Q: What does PBEsol give for omega-Zr?
A: The density is 6.827 g/cm³, the mean distance to the nearest neighbour is 2.950 Å, the lattice constant a is 4.969 Å, the lattice constant c is 3.113 Å and the mean distance from the Zr site to its first shell of neighbours is 3.173 Å.
Measurements on Zr (P6/mmm) find a density of 6.59 g/cm³ (ω) and a = 5.036, c = 3.109 Å (ω, 298 K, metastable, recovered from high pressure).

Task: estimate the PBEsol result for xenotime YPO4 (I41/amd).
Answer: density 4.292 g/cm³, mean distance to the nearest neighbour 1.673 Å, lattice constant a 6.883 Å, lattice constant c 6.006 Å and mean distance from the Y site to its 8 nearest neighbours 2.332 Å
In the lab, YPO4 (I41/amd) shows a density of 4.31 g/cm³ and a = 6.885, c = 5.982 Å.

Q: What does PBEsol give for rock-salt InSb (Fm-3m)?
A: The density is 7.143 g/cm³, the mean distance to the nearest neighbour is 3.018 Å, the lattice constant a is 6.037 Å and the shortest distance from In to another atom is 3.018 Å.
Measurements on InSb (zinc blende, F-43m) find a density of 5.74 g/cm³ (solid at melting point).

Q: What does PBEsol give for rhombohedral In1 Na1 O2 (#166)?
A: The density is 5.659 g/cm³, the mean distance to the nearest neighbour is 2.267 Å, the lattice constant a is 3.245 Å, the lattice constant c is 16.39 Å and the mean distance from the In site to its 6 nearest neighbours is 2.210 Å.
As measured, it has a = 3.235, c = 16.35 Å (CsCl2I type).

Q: What does PBEsol give for tetragonal Ag1 Al3 Ir1 Ni1 (#99)?
A: The density is 8.886 g/cm³, the mean distance to the nearest neighbour is 2.560 Å, the lattice constant a is 2.914 Å, the lattice constant c is 9.677 Å and the mean distance from the Ag site to its 14 nearest neighbours is 2.906 Å.

Q: What does PBEsol give for rock-salt CaSe (Fm-3m)?
A: The density is 3.913 g/cm³, the mean distance to the nearest neighbour is 2.934 Å, the lattice constant a is 5.868 Å and the mean distance from the Ca site to its 6 nearest neighbours is 2.934 Å.
Experiment gives it a density of 3.82 g/cm³ and a = 5.91 Å (host lattice for dilute Eu2+ doping).

Q: What does PBEsol give for orthorhombic C2 Ta1 W1 (#44)?
A: The density is 14.98 g/cm³, the mean distance to the nearest neighbour is 2.191 Å, the lattice constant a is 2.948 Å, the lattice constant b is 5.701 Å, the lattice constant c is 5.129 Å and the mean distance from the Ta site to its 6 nearest neighbours is 2.233 Å.

Task: estimate the PBEsol result for cubic Ru1 Si2 W1 (#225).
Answer: density 10.77 g/cm³, mean distance to the nearest neighbour 2.575 Å, lattice constant a 5.947 Å and mean distance from the Si site to its 8 nearest neighbours 2.575 Å

Q: What does PBEsol give for rock-salt SrO (Fm-3m) (+2.25% biaxial strain in the (001) plane)?
A: The density is 4.952 g/cm³, the mean distance to the nearest neighbour is 2.533 Å, the shortest distance from O to its first shell of neighbours is 2.533 Å, the longest distance from O to its first shell of neighbours is 2.619 Å and the strain normal to the (001) plane is -1.129 %.
When unstrained SrO (rock-salt, Fm-3m) is measured, the density is 5.1 g/cm³.

Task: estimate the PBEsol result for tetragonal Hf1 N3 Ti2 (#139).
Answer: density 8.633 g/cm³, mean distance to the nearest neighbour 2.087 Å, lattice constant a 3.060 Å, lattice constant c 12.99 Å and mean distance from the Ti site to its 6 nearest neighbours 2.162 Å

Task: estimate the PBEsol result for B1 TaC ((001) plane strained biaxially by -0.8%).
Answer: density 14.83 g/cm³, mean distance to the nearest neighbour 2.202 Å, shortest distance from C to its first shell of neighbours 2.202 Å, longest distance from C to its first shell of neighbours 2.227 Å and strain normal to the (001) plane 0.333 %
Experiment gives unstrained TaC (Fm-3m) a density of 14.3 g/cm³ (298 K).

Task: estimate the PBEsol result for CaCP2 (R-3m).
Answer: density 1.808 g/cm³, mean distance to the nearest neighbour 1.963 Å, lattice constant a 4.585 Å, lattice constant c 17.26 Å and mean distance from the P site to its first shell of neighbours 1.644 Å

Task: estimate the PBEsol result for NaBr (Cmcm).
Answer: density 3.109 g/cm³, mean distance to the nearest neighbour 2.921 Å, lattice constant a 4.013 Å, lattice constant b 12.93 Å, lattice constant c 4.237 Å and mean distance from the Na site to its 9 nearest neighbours 3.415 Å
Experimentally, NaBr (cubic, Fm-3m) has a density of 3.2 g/cm³ (298 K).

Q: What does PBEsol give for tetragonal Sb2 Sc1 Y1 (#123)?
A: The density is 5.864 g/cm³, the mean distance to the nearest neighbour is 2.989 Å, the mean distance from Y to its 6 nearest neighbours is 2.989 Å and the mean distance from Sc to its 6 nearest neighbours is 2.989 Å.

Task: estimate the PBEsol result for periclase (MgO) ((001) plane strained biaxially by +1.2%).
Answer: density 3.512 g/cm³, mean distance to the nearest neighbour 2.093 Å, shortest distance from Mg to its first shell of neighbours 2.093 Å, longest distance from Mg to its first shell of neighbours 2.134 Å and strain normal to the (001) plane -0.722 %
As measured, unstrained MgO (periclase, Fm-3m) has a density of 3.6 g/cm³ (298 K).

Task: estimate the PBEsol result for rhombohedral Ca1 Ge2 Mg1 O6 (#148).
Answer: density 4.132 g/cm³, mean distance to the nearest neighbour 1.941 Å, lattice constant a 5.030 Å, lattice constant c 16.81 Å and mean distance from the Ge site to its 3 nearest neighbours 1.871 Å

Task: estimate the PBEsol result for monoclinic Cu3 Ga2 O6 Sc1 (#12).
Answer: density 5.669 g/cm³, mean distance to the nearest neighbour 1.885 Å, lattice constant a 5.285 Å, lattice constant b 9.154 Å, lattice constant c 5.972 Å and β of the conventional cell 107.2 °

Task: estimate the PBEsol result for tetragonal N3 V1 Zr2 (#139) (remark: not the ground state).
Answer: density 6.955 g/cm³, mean distance to the nearest neighbour 2.151 Å, lattice constant a 3.142 Å, lattice constant c 13.32 Å and mean distance from the V site to its 6 nearest neighbours 2.212 Å

Q: What does PBEsol give for L12 YPt$_3$ (#221)?
A: The density is 16.69 g/cm³, the mean distance to the nearest neighbour is 2.873 Å, the lattice constant a is 4.063 Å and the mean distance from the Pt site to its 12 nearest neighbours is 2.873 Å.
In the lab, it shows a = 4.075 Å (ordered Cu3Au type).

Task: estimate the PBEsol result for CsCl-type CoGa.
Answer: density 9.329 g/cm³, mean distance to the nearest neighbour 2.459 Å, lattice constant a 2.840 Å and mean distance from the Co site to its 8 nearest neighbours 2.459 Å
Measurements on CoGa (Pm-3m) find a = 2.883 Å (diffraction).

Task: estimate the PBEsol result for rock-salt TlBr (#225).
Answer: density 6.725 g/cm³, mean distance to the nearest neighbour 3.274 Å, lattice constant a 6.548 Å and mean distance from the Br site to its 6 nearest neighbours 3.274 Å
In experiments on TlBr (Fm-3m), a = 6.56 Å (film). In experiments on TlBr (cubic, Pm-3m), the density is 7.56 g/cm³ (298 K).

Task: estimate the PBEsol result for cubic Li3 Sb1 (#225) ([110] axis strained uniaxially by +0.8%).
Answer: density 3.452 g/cm³, mean distance to the nearest neighbour 2.809 Å, shortest distance from Sb to its first shell of neighbours 2.809 Å, longest distance from Sb to its first shell of neighbours 2.819 Å and mean transverse strain -0.145 %
Measurements on unstrained Li3 Sb1 (β, Fm-3m) find a density of 3.29 g/cm³.

Q: What does PBEsol give for rhombohedral Ni3 P2 Sn2 (#166)?
A: The density is 7.450 g/cm³, the mean distance to the nearest neighbour is 2.342 Å, the lattice constant a is 5.225 Å, the lattice constant c is 13.45 Å and the mean distance from the P site to its 3 nearest neighbours is 2.216 Å.

Task: estimate the PBEsol result for cubic C1 Mg1 Ni3 (#221) ((001) plane strained biaxially by -2.4%).
Answer: density 6.787 g/cm³, mean distance to the nearest neighbour 2.009 Å, shortest distance from Mg to its first shell of neighbours 2.603 Å, longest distance from Mg to its first shell of neighbours 2.658 Å and strain normal to the (001) plane 1.646 %